## monoclinic ordered AlAs0.875Sb0.125 (Pm), -1.2% strain applied along the [010] axis
GFN1-xTB (tight binding) results
volume per atom: 22.0 Å³ per atom

## orthorhombic Ru7Pt3 (Amm2), +2.4% strain applied along the [001] axis
PET-MAD-S 1.6 (machine-learned potential) results
volume per atom: 14.2 Å³ per atom

## hexagonal Ti3Co3SiGe2 (P-62c)
MACE-MPA-0 (machine-learned potential) results
volume per atom: 13.5 Å³ per atom

## V5Ge3 (I4/mcm)
PET-OMAD-S (machine-learned potential) results
volume per atom: 13.4 Å³ per atom
experiment: V5Ge3 (P63/mcm): volume = 14.23 Å³/atom (diffraction)

## wurtzite indium(III) antimonide (P63mc), biaxial ε∥ = -1%, (0001) plane
AM05 results
volume per atom: 34.9 Å³ per atom
experiment: unstrained InSb (F-43m): volume = 33.98 Å³/atom (diffraction)

## trigonal YScN2 (P3m1)
DFT (PBE) results
volume per atom: 13.1 Å³ per atom

## rhombohedral TaNb2VN4 (R3m), at 4.5 GPa
PET-OMat-S (machine-learned potential) results
volume per atom: 10.4 Å³ per atom

## CdNiPCl (I-4m2)
DFT (PBE) results
volume per atom: 19.9 Å³ per atom

## tetragonal ordered SnSe0.5Te0.5 (P4/mmm)
r2SCAN meta-GGA results
volume per atom: 29.9 Å³ per atom

## monoclinic ordered Mo0.4W0.6 (C2/m)
DFT (PBEsol) results
volume per atom: 15.6 Å³ per atom

## Ga4SbP3As2 (Cm)
GFN1-xTB (tight binding) results
volume per atom: 23.8 Å³ per atom

## Na4SiCO6 (C2), at 8 GPa
SevenNet-l3i5 (machine-learned potential) results
volume per atom: 11.7 Å³ per atom

## hexagonal Mn3Fe3Ge2 (P-6m2)
DFT (PBEsol) results
volume per atom: 11.4 Å³ per atom

## Ge9Si (R3m), -1% biaxial strain in the (0001) plane
Tersoff (force field) results
volume per atom: 22.0 Å³ per atom

## orthorhombic Hf2CSi (Pmmn), at 12 GPa
r2SCAN meta-GGA results
volume per atom: 14.6 Å³ per atom

## tetragonal ordered Ge0.75Si0.25 (P-4m2)
MACE-MPA-0 (machine-learned potential) results
volume per atom: 22.4 Å³ per atom

## cubic Ba2PbHfO6 (Fm-3m)
r2SCAN meta-GGA results
volume per atom: 15.1 Å³ per atom

## B1 lead(II) telluride
DFT-LDA results
volume per atom: 32.1 Å³ per atom
experiment: volume = 33.60 Å³/atom (diffraction)

## rhombohedral ordered InTe0.5Se0.5 (R3m)
rev-vdW-DF2 results
volume per atom: 33.7 Å³ per atom

## rhombohedral AgInTe2 (silver indium telluride) (R3m)
vdW-DF-cx results
volume per atom: 33.7 Å³ per atom
experiment: AgInTe2 (I-42d): volume = 33.02 Å³/atom (diffraction)

## orthorhombic Fe5Co2 (Fmmm), biaxial ε∥ = +2.4%, (001) plane
EAM (force field) results
volume per atom: 11.9 Å³ per atom

## monoclinic Zn3S2Se (Cm)
r2SCAN meta-GGA results
volume per atom: 20.6 Å³ per atom

## trigonal CuPd2AuSn2 (P-3m1), at 7.5 GPa
PET-OMat-S (machine-learned potential) results
volume per atom: 16.6 Å³ per atom

## trigonal CaZn2As2 (P-3m1)
DFT (PBEsol) results
volume per atom: 20.4 Å³ per atom
experiment: volume = 21.03 Å³/atom (diffraction)

## hexagonal ordered Ir2Ge0.5Si0.5 (P-6m2), at 6 GPa
MACE-MPA-0 (machine-learned potential) results
volume per atom: 14.0 Å³ per atom

## monoclinic PtPdTe4 (P21/c)
PET-OMAD-S (machine-learned potential) results
volume per atom: 23.8 Å³ per atom

## trigonal Zn3In2S6 (P3m1), biaxial ε∥ = +3.6%, (0001) plane
PBE+D3 results
volume per atom: 22.2 Å³ per atom
experiment: unstrained Zn3In2S6 (P3m1): volume = 22.29 Å³/atom (diffraction)

## rhombohedral ordered In0.5Ga0.5P0.5As0.5 (R3m)
PET-OMat-S (machine-learned potential) results
volume per atom: 25.2 Å³ per atom

## orthorhombic TiSn3O8 (Immm)
PET-MAD-S 1.6 (machine-learned potential) results
volume per atom: 11.7 Å³ per atom

## trigonal AlBN2 (P3m1)
PET-MAD-S 1.6 (machine-learned potential) results
volume per atom: 8.2 Å³ per atom

## HfWO5 (I4mm)
DFT (PBE) results
volume per atom: 19.1 Å³ per atom

## hexagonal BAs (boron arsenide) (P63/mmc)
r2SCAN+rVV10 results
volume per atom: 18.4 Å³ per atom
experiment: BAs (F-43m): volume = 13.63 Å³/atom (diffraction)